{"compound": "ordered Ta₀.₅Nb₀.₅N", "space_group": "P6̄", "method": "DFT (r2SCAN)", "volume [Å³/atom]": 11.5}
{"compound": "GaB₂N₂As", "space_group": "P3m1", "system": "at 10 GPa", "method": "DFT (LDA)", "volume [Å³/atom]": 9.7}
{"compound": "NbMoRu₂", "space_group": "P4/mmm", "system": "-0.75% biaxial strain in the (100) plane", "method": "PET-OMAD-S (machine-learned potential)", "volume [Å³/atom]": 14.8}
{"compound": "wurtzite AlAs", "space_group": "P63mc", "method": "LAK", "volume [Å³/atom]": 23.6, "lab value": "AlAs (F-43m): volume 22.67 Å³/atom (diffraction)"}
{"compound": "ordered MgSn₀.₅Ge₀.₅O₃", "space_group": "R3", "method": "SevenNet-0 (machine-learned potential)", "volume [Å³/atom]": 10.9}
{"compound": "cubic perovskite calcium metastannate", "system": "at 1.5 GPa", "method": "rigid-ion Morse (force field)", "volume [Å³/atom]": 12.8, "lab value": "CaSnO3 (Pm-3m) at ambient pressure: volume 10.97 Å³/atom (diffraction)"}
{"compound": "KO₃Br", "space_group": "R3m", "system": "+2.4% uniaxial strain along [1-100]", "method": "PET-OMat-S (machine-learned potential)", "volume [Å³/atom]": 19.1, "lab value": "unstrained KO3Br (R3m): volume 16.95 Å³/atom (diffraction)"}
{"compound": "Hg5SSe3Te", "space_group": "Imm2", "method": "Stillinger-Weber (force field)", "volume [Å³/atom]": 28.5}
{"compound": "cubic titanium(IV) carbide", "method": "DFT (PBEsol)", "volume [Å³/atom]": 9.9, "lab value": "volume 10.13 Å³/atom (diffraction)"}
{"compound": "WC-type niobium(III) nitride", "method": "DFT (r2SCAN)", "volume [Å³/atom]": 10.9, "lab value": "volume 10.44 Å³/atom (diffraction)"}
{"compound": "ε-FeSi-type nickel monosilicide", "system": "+2.4% uniaxial strain along [111]", "method": "DFT (PBEsol)", "volume [Å³/atom]": 11.2, "lab value": "unstrained NiSi (Pnma): volume 12.15 Å³/atom (diffraction)"}
{"compound": "In₂Ga₃AlAs₆", "space_group": "Cm", "system": "+1.5% biaxial strain in the (001) plane", "method": "MACE-MPA-0 (machine-learned potential)", "volume [Å³/atom]": 26.1}
{"compound": "RuCu", "space_group": "P-6m2", "method": "DFT (PBEsol)", "volume [Å³/atom]": 12.7}
{"compound": "ordered Sn₀.₂₅Ge₀.₂₅Si₀.₅O₂", "space_group": "C2", "system": "-2.4% biaxial strain in the (100) plane", "method": "DFT (PBE)", "volume [Å³/atom]": 15.6}
{"compound": "ZnC₂Se₂", "space_group": "Pc", "method": "DFT (PBEsol)", "volume [Å³/atom]": 15.1}
{"compound": "Ti2GaS4", "space_group": "Fd-3m", "system": "at 9 GPa", "method": "DFT (PBEsol)", "remark": "doubtful", "volume [Å³/atom]": 16.6}